We ran PET-OMAD-S (machine-learned potential) on trigonal Al₂InN₆Sc₃ (space group P3m1) (at 2 GPa) (remark: without LO-TO splitting) and found that its highest phonon wavenumber at q = 0 (without LO–TO splitting) is 693 cm⁻¹.

We ran PBEsol+D3 on cubic Br₃K₆N (space group Fm-3m) (remark: without LO-TO splitting) and found that its highest phonon wavenumber at q = 0 (without LO–TO splitting) is 343 cm⁻¹.

We ran GGA-PBEsol on cubic Au₄OS (space group P-43m) (remark: without LO-TO splitting) and found that its highest phonon wavenumber at q = 0 (without LO–TO splitting) is 542 cm⁻¹.

When tetragonal Cu₂OSe (space group P-4m2) is calculated with MACE-MPA-0 (machine-learned potential) (remark: without LO-TO splitting), the highest phonon wavenumber at q = 0 (without LO–TO splitting) is 369 cm⁻¹.

Measurements on unstrained Te (crystalline tellurium, P3121) find a highest zone-centre phonon of 142 cm⁻¹ (Raman scattering). When trigonal Te (space group P3₂21) (-0.8% uniaxial strain along [1-100]) is calculated with GGA-PBEsol (remark: without LO-TO splitting), the highest phonon wavenumber at q = 0 (without LO–TO splitting) is 125 cm⁻¹.

We ran PET-OMAD-S (machine-learned potential) on hexagonal ordered Sn₀.₅Ge₀.₅ (space group P6₃mc) (-1.2% biaxial strain in the (11-20) plane) (remark: without LO-TO splitting) and found that its highest phonon wavenumber at q = 0 (without LO–TO splitting) is 229 cm⁻¹.

Experimentally, GeO4Zr (I41/a) has a highest zone-centre phonon of 802 cm⁻¹ (powder, Raman spectroscopy). We ran MACE-MPA-0 (machine-learned potential) on tetragonal GeO₄Zr (space group P-4m2) (remark: without LO-TO splitting) and found that its highest phonon wavenumber at q = 0 (without LO–TO splitting) is 670 cm⁻¹.

In experiments on AlN (F-43m), the highest zone-centre phonon is 646 cm⁻¹ (film, infrared spectroscopic ellipsometry). We ran GGA-PBEsol on wurtzite AlN (space group P63mc) (on the lattice of GaN) (remark: without LO-TO splitting) and found that its highest phonon wavenumber at q = 0 (without LO–TO splitting) is 651 cm⁻¹.

We ran MACE-MPA-0 (machine-learned potential) on cubic InOY₃ (space group Pm-3m) (remark: without LO-TO splitting) and found that its highest phonon wavenumber at q = 0 (without LO–TO splitting) is 316 cm⁻¹.

When tetragonal ordered CsCl₀.₅Br₀.₅ (space group P4/mmm) is calculated with GGA-PBEsol (remark: without LO-TO splitting), the highest phonon wavenumber at q = 0 (without LO–TO splitting) is 94 cm⁻¹.

We ran PET-OMat-S (machine-learned potential) on cubic NiW₃ (space group Pm-3m) (remark: without LO-TO splitting) and found that its highest phonon wavenumber at q = 0 (without LO–TO splitting) is 223 cm⁻¹.

We ran PET-OMat-S (machine-learned potential) on tetragonal Ga₂GeSe₂Te₂ (space group I-4m2) (remark: without LO-TO splitting) and found that its highest phonon wavenumber at q = 0 (without LO–TO splitting) is 183 cm⁻¹.